Computed values

With r2SCAN, we obtain for Mg3P2 [P-3m1] a mean effective mass m* of the heavier charge carrier of 0.43 m0.
With r²SCAN, of the electrons alone, we obtain for LuBi2S4Cl [C2/m] an optical index n of 2.785 and a double refraction of 0.279.
Calculations on CsHfIO<sub>6</sub> [P312, trigonal] with r²SCAN+rVV10 yield an E<sub>form</sub> of -1.81 eV atom⁻¹.
With r²SCAN+rVV10, for the best-conducting or the mean polarisation, we obtain for Sr<sub>2</sub>PtGaGe<sub>2</sub> [P3m1, trigonal] (wavelength: 633, thickness: 10) (remark: above a zero of ε1 at 1.34 eV that is too damped to count) an energy ħω_pl of the lowest plasma resonance (highest-conductivity or mean polarisation) of 12.34 eV.
With r²SCAN+rVV10, we obtain for aluminum oxybromide [Pca2<sub>1</sub>, orthorhombic] a magnetization M of 0.00 Bohr magnetons per atom.
With r²SCAN, of the electrons alone, at long wavelengths, we obtain for potassium hexafluoroarsenate [R3m, rhombohedral] a double refraction of 0.021 and an optical index n of 1.343.
With HSE06, we obtain for Tl<sub>2</sub>BaSnTe<sub>4</sub> [I-42m, tetragonal] a calculated energy band gap of 0.84 eV.
Calculations on ScCl2 [Pm] (no spin) with r2SCAN yield a cell volume per atom of 23.2 Å^3/atom.
With PBEsol, fully quasi-harmonic, we obtain for Nb2C [P-3m1] a full-QHA α<sub>V</sub>/3 at 300 K (PBEsol) of 4.5 ×10⁻⁶ K⁻¹. Experimentally, Nb2C (phase not stated) has a linear thermal expansion coefficient of 8.7 10⁻⁶/K.
Calculations on ThAlSiC2 [P3m1] with vdW-DF-cx yield a magnetization M of 0.00 Bohr magnetons per atom.
With r2SCAN, we obtain for Ta<sub>3</sub>Ir<sub>3</sub>ZnSb<sub>2</sub> [Imm2, orthorhombic] a cell volume per atom of 19.2 Å^3/atom.
With r2SCAN, we obtain for NaZn<sub>3</sub>ScS<sub>5</sub> [P-3m1, trigonal] an E<sub>form</sub> of -1.38 eV atom⁻¹.
With r²SCAN+rVV10, we obtain for Mg<sub>4</sub>Se<sub>3</sub>S [R3m, rhombohedral] an E<sub>form</sub> of -1.49 eV atom⁻¹.
With r2SCAN, we obtain for KLiZn<sub>2</sub>Bi<sub>2</sub> [P-3m1, trigonal] a ρ<sub>calc</sub> of 6.12 g/cm^3, a signed distance to the hull of all other phases (positive above) of 7 meV per atom, a cohesive energy (E<sub>coh</sub>) of 1.99 eV atom⁻¹ and a Fermi-level density of states of 0.06 per eV per atom.
With G0W0 from r²SCAN, we obtain for KGeClF<sub>2</sub> [P2<sub>1</sub>/m, monoclinic] (start: r²SCAN) a lowest direct QP gap from one-shot GW starting from r2SCAN of 6.28 eV and a r2SCAN-based G0W0 direct–fundamental gap difference of 0.04 eV.
With r²SCAN, for one domain at 0 K, we obtain for Li<sub>4</sub>(BH<sub>4</sub>)Cl<sub>3</sub> [Cc, monoclinic] a magnitude of the longitudinal piezoelectric coefficient d<sub>33</sub> along c of 18.2 pC/N.
Calculations on K<sub>4</sub>InBr<sub>5</sub> [I4/m, tetragonal] with vdW-DF-cx yield an E<sub>form</sub> of -1.56 eV atom⁻¹.
Calculations on LaCuSn [P6<sub>3</sub>/mmc, hexagonal] with r2SCAN yield an E<sub>form</sub> of -0.67 eV atom⁻¹.
Calculations on LiCaSn<sub>4</sub> [P4/mmm, tetragonal] with r2SCAN yield a flat-surface solar absorptance of 19 % and a visible light transmittance of a film 10 nm thick of 19 %.
With r2SCAN, we obtain for zinc uranate [R-3m, rhombohedral] (temperature: 600, doping: 20) an electron conductivity effective mass m*<sub>c</sub> (n = 10²⁰ cm⁻³, T = 600 K) of 12.22 m0, a complexity factor N<sub>v</sub>*K* at an electron doping level of 10²⁰ cm⁻³ and T = 600 K of 0.8, a maximum n-type power factor along the best axis at 600 K (τ = 10 fs) of 28.1 μW/(cm K²), a hole conductivity effective mass m*<sub>c</sub> (p = 10²⁰ cm⁻³, T = 600 K) of 7.99 m0, a Fermi surface complexity factor at 600 K for a hole concentration of 10²⁰ cm⁻³ of 1.5 and a doping-optimized p-type power factor along the most favorable axis at 600 K for a 10 fs scattering time of 32.2 μW/(cm K²).
With r2SCAN, we obtain for NaSnN [P6<sub>3</sub>mc, hexagonal] a cell volume per atom of 17.4 Å^3/atom. In the lab, NaSnN (P63mc) shows a volume of 17.44 Å³/atom (220 K, diffraction).
With r2SCAN, we obtain for BiSbO<sub>3</sub> [P2<sub>1</sub>/c, monoclinic] a cell volume per atom of 17.6 Å^3/atom.
Calculations on LiRh2B2 [I41/amd] with r2SCAN yield a magnetization M of 0.00 Bohr magnetons per atom.
Calculations on CsIF<sub>2</sub> [R-3m, rhombohedral] with r²SCAN+rVV10 yield a cell volume per atom of 31.2 Å^3/atom.
Calculations on SrAl4 [I4/mmm] with anisotropic Eliashberg theory in r²SCAN yield a r2SCAN superconducting critical temperature from the anisotropic Eliashberg equations of 0.1 K.
Calculations on KSbP<sub>2</sub>Se<sub>6</sub> [P2<sub>1</sub>, monoclinic] with r²SCAN+rVV10 yield a magnetization M of 0.00 Bohr magnetons per atom.
With r²SCAN+rVV10, we obtain for RbLiTlAsO4 [Cmc21] a cell volume per atom of 16.4 Å^3/atom.
With HSE06, we obtain for Mn<sub>3</sub>GeTe<sub>4</sub> [R-3m, rhombohedral] a calculated smallest direct gap of 1.64 eV.
Calculations on Sr<sub>3</sub>YSbTe<sub>3</sub> [P4/mmm, tetragonal] with r²SCAN+rVV10 yield a ρ<sub>calc</sub> of 5.10 g/cm^3, a signed distance to the hull of all other phases (positive above) of 69 meV per atom and a cohesive energy (E<sub>coh</sub>) of 4.37 eV atom⁻¹.
Calculations on Pd<sub>2</sub>In<sub>3</sub> [P-3m1, trigonal] with r2SCAN yield a width of the photon-energy interval showing hyperbolic behaviour of 0.00 eV, a chroma √(a*² + b*²) of 4, a CIELAB lightness of 81, an a* of 0.00, a b* value of 4 and a minimum plasma energy over polarizations of 4.90 eV.
With r2SCAN, we obtain for LiPdSn<sub>4</sub> [I4/mcm, tetragonal] a ρ<sub>calc</sub> of 7.40 g/cm^3, a signed distance to the hull of all other phases (positive above) of 55 meV per atom, a cohesive energy (E<sub>coh</sub>) of 3.36 eV atom⁻¹ and a Fermi-level density of states of 0.35 per eV per atom.
With r²SCAN, from the optical spectrum, we obtain for SrMgPd [Pnma, orthorhombic] a Drude plasma frequency of 3.98 eV.